crystal & symmetry & system & lab value & theory & result \\
\hline
Li$_{4}$Ba$_{3}$Bi$_{4}$ & Immm, No. 71 & - & - & r2SCAN+rVV10 & density 6.40 g/cm³; energy above competing phases -8 meV/atom; cohesive energy 3.08 eV/atom; states at Fermi level 0.14 per eV per atom \\
Ba$_{3}$Pt$_{4}$In$_{4}$ & Immm, No. 71 & - & - & Eliashberg theory (on r2SCAN's linear response, with PBEsol's spin-orbit correction) & Sommerfeld coefficient γ in r2SCAN, with any correction for spin-orbit coupling 13.12 mJ/(mol K²); superconducting temperature by anisotropic Eliashberg theory in r2SCAN, with any correction for spin-orbit coupling 0.0 K; electron-phonon coupling λ in r2SCAN, with any correction for spin-orbit coupling 0.36; superconducting temperature by isotropic Eliashberg theory in r2SCAN, with any correction for spin-orbit coupling 0.0 K; product of λ and the phonons' mean square energy 40.3 meV²; logarithmic mean energy of the phonons that couple in r2SCAN, with any correction for spin-orbit coupling 8.6 meV \\
TiVO3 & R-3 & temperature: 300 & - & r2SCAN+U & share of the heat-carrying phonons' scattering that is by four-phonon collisions at 300 K by the Boltzmann equation in r2SCAN+U 3.1 %; free path beyond which half of the heat is carried at 300 K by the Boltzmann equation in r2SCAN+U 61.5 nm \\
Li$_{2}$PdF$_{6}$ & P4$_{2}$/mnm, No. 136 & - & Li2PdF6 (P21/c): volume = 10.73 Å³/atom (diffraction) & r2SCAN0 & volume 10.4 Å³ per atom \\
CaMnTe2 & R-3m & - & - & DFT (r2SCAN) & energy of formation -1.18 eV per atom \\
RbHf$_{2}$Se$_{6}$ (011) surface & Immm, No. 71 & - & - & r2SCAN+rVV10 & work function 5.50 eV \\
AgCuAl$_{2}$S$_{4}$ & I-4, No. 82 & - & - & rev-vdW-DF2 & energy of formation -0.84 eV per atom \\
La3Hg13 & Amm2 & wavelength: 350, thickness: 10 & - & PBEsol, from the optical spectrum & plasma energy of the free electrons 3.31 eV \\